Task: estimate the HSE06@PBE result for the (001) surface of ZrOS (space group P213) (11.3 Å film).
Answer: electron affinity 2.12 eV

As measured, bulk Ga0.5In0.5P (alloy, F-43m) has a band gap of 1.85 eV (direct).
Q: What does HSE06@PBE give for InGaP₂(112̄0) (space group No. 156) (4.0 Å film)?
A: The calculated smallest direct gap is 2.685 eV.

Q: What does GGA-PBE give for ZnCdSn₂O₆ (space group No. 146)?
A: The density is 6.665 g/cm³, the mean distance to the nearest neighbour is 2.088 Å, the lattice constant a is 5.478 Å, the lattice constant c is 14.70 Å, the mean distance from Cd to its 6 nearest neighbours is 2.367 Å and the mean distance from Zn to its 6 nearest neighbours is 2.222 Å.

Task: estimate the PET-OMat-S (machine-learned potential) result for CoPt2Ni (space group Pmmm).
Answer: shear modulus (Hill average) 94.02 GPa, Young's modulus (Hill average) 242.0 GPa, Poisson's ratio (Hill average) 0.287, longitudinal speed of sound in a polycrystal 4.469 km/s, transverse speed of sound in a polycrystal 2.442 km/s and elastic Debye temperature 341.6 K

Q: What does GGA-PBEsol give for W₂MoGeSi₅(010) (space group No. 8) (4.6 Å film)?
A: The surface energy is 2.32 J/m2.

When SnSe (orthorhombic (GeS-type, Pnma)) is measured, the ionisation energy is 4.92 eV ((100) face, XPS secondary cut-off).
Task: estimate the DFT-LDA result for a sheet of alpha-SnSe (space group Pnma) (1 layer).
Answer: ionization energy 4.66 eV

Q: What does rev-vdW-DF2 give for MgSn₃O₄ (space group No. 25)?
A: The energy of formation is -1.69 eV/atom.

Q: What does PET-MAD-S 1.6 (machine-learned potential) give for the (100) surface of AgCuAu2Sn2 (space group Immm) (8.1 Å film)?
A: The surface energy is 0.82 J/m2.

Task: estimate the PBEsol+D3 result for a neutral Sb monovacancy (V_Sb) in Al₂AsSb (space group No. 156) (36-atom cell, from the pure elements) (remark: doubtful: it includes the strain energy of another functional's geometry).
Answer: defect formation energy 3.08 eV

Task: estimate the GGA-PBE result for C54 TiSi₂(010) (8.3 Å film).
Answer: mean distance to the nearest neighbour 2.515 Å, distance between the film's outermost nuclei 7.169 Å and shortest distance between two atoms 2.502 Å

Q: What does GGA-PBEsol give for the (101) surface of PtGe4 (space group P4/nbm) (3.8 Å film)?
A: The density of states within about 0.2 eV of the Fermi level is 0.286 states/eV per atom.

Task: estimate the RPBE result for a sheet of Al2SeS (remark: doubtful).
Answer: ionization energy 6.00 eV

Q: What does GGA-PBE give for B6N3AsP2 (space group P31m)?
A: The density is 3.675 g/cm³, the mean distance to the nearest neighbour is 1.711 Å, the lattice constant a is 5.081 Å, the lattice constant c is 4.926 Å, the mean distance from P to its 4 nearest neighbours is 1.887 Å and the mean distance from As to its 4 nearest neighbours is 1.973 Å.

Task: estimate the PBE+D3(BJ) result for the (100) surface of MgSiO3 (space group C2/m) (15.6 Å film).
Answer: ionization energy 6.53 eV

Task: estimate the GGA-PBEsol result for a neutral H interstitial in Na3VO4 (space group I-42m) (under +2.4% of biaxial strain in the (001) plane, 32-atom cell, from the pure elements).
Answer: defect formation energy 1.19 eV

Q: What does GGA-PBE give for W substituting for Na in NaAg2 (space group Fd-3m) (1 in 8)?
A: The lattice constant a is 7.939 Å, the mean distance from the doped site to its 16 nearest neighbours is 3.247 Å and the change in volume per atom is -2.939 %.